GeSSe (space group C2) (ordered C2 structure) was studied in PET-MAD-S 1.6 (machine-learned potential), where its bulk modulus K equals 23 GPa. TiMo3CN3 (space group P3m1) was studied in PET-MAD-S 1.6 (machine-learned potential), where its bulk modulus K equals 257 GPa. TiTaRu2 (space group P4/mmm) was studied in PET-OMat-S (machine-learned potential), where its bulk modulus K equals 225 GPa. Within PET-OMat-S (machine-learned potential), W3CP2 (space group R32) is found to have a bulk modulus K of 266 GPa. intermetallic Ca2GaIn (space group Amm2) was studied in PET-OMAD-S (machine-learned potential), where its bulk modulus K equals 34 GPa. Cs3NbO8 (cesium niobium oxide) (space group I-42m) was studied in MACE-MPA-0 (machine-learned potential), where its bulk modulus K equals 31 GPa. B1 beryllium selenide was studied in PBEsol+D3, where its bulk modulus K equals 97 GPa. In experiments on BeSe (zinc blende (B3), F-43m), the bulk modulus is 92.2 GPa (powder, 300 K). fcc copper was studied in DFT-PBE, where its bulk modulus K equals 138 GPa. In experiments on Cu (Fm-3m), the bulk modulus is 137.1 GPa (300 K, ultrasonic pulse-echo). Within PET-OMat-S (machine-learned potential), VIrSi (vanadium iridium silicide) (space group F-43m) is found to have a bulk modulus K of 176 GPa. cubic perovskite cesium lead chloride was studied in DFT-PBEsol, where its bulk modulus K equals 25 GPa. In the lab, CsPbCl3 (Pm-3m) shows a bulk modulus of 20.5 GPa (cubic perovskite, 323 K, adiabatic, from single-crystal constants, pulse ultrasonic elastic constants). infinite-layer CaCuO2 was studied in DFT-PBE, where its bulk modulus K equals 120 GPa. In experiments on it, the bulk modulus is 96 GPa. Within DFT-PBEsol, zinc-blende cadmium selenide is found to have a bulk modulus K of 52 GPa. Experimentally, CdSe (wurtzite, P63mc) has a bulk modulus of 53 GPa. PbSrTi2O6 (lead strontium titanium oxide) (space group Fm-3m) was studied in MACE-MPA-0 (machine-learned potential), where its bulk modulus K equals 174 GPa. Within PET-MAD-S 1.6 (machine-learned potential), Ta2VN3 (tantalum vanadium nitride) (space group P-6m2) is found to have a bulk modulus K of 298 GPa. Within rigid-ion Morse (force field), MgCo4O5 (space group I-4) is found to have a bulk modulus K of 119 GPa. Within SevenNet-0 (machine-learned potential), intermetallic Ru2IrCuAl2 (space group P4/mmm) is found to have a bulk modulus K of 206 GPa. NbWAl6 (space group P4/mmm) was studied in DFT-PBEsol, where its bulk modulus K equals 143 GPa. Within PET-OMAD-S (machine-learned potential), WMoSe6 (space group P4/mmm) is found to have a bulk modulus K of 81 GPa. In5GaN6 (indium gallium nitride) (space group P31m) was studied in PET-OMat-S (machine-learned potential), where its bulk modulus K equals 125 GPa. Within SevenNet-0 (machine-learned potential), SiWO4 (space group Cmmm) is found to have a bulk modulus K of 233 GPa. Within DFT (LDA), cubic lead zirconate is found to have a bulk modulus K of 182 GPa. When PbZrO3 (Pbam) is measured, the bulk modulus is 102 GPa. Within DFT-r2SCAN, Pb4Te3Se (space group R3m) is found to have a bulk modulus K of 36 GPa. Within GFN1-xTB (tight binding), InGa5P3As3 (space group Pm) is found to have a bulk modulus K of 65 GPa. Within SevenNet-l3i5 (machine-learned potential), In2Al5P7 (indium aluminum phosphide) (space group I-4m2) is found to have a bulk modulus K of 72 GPa.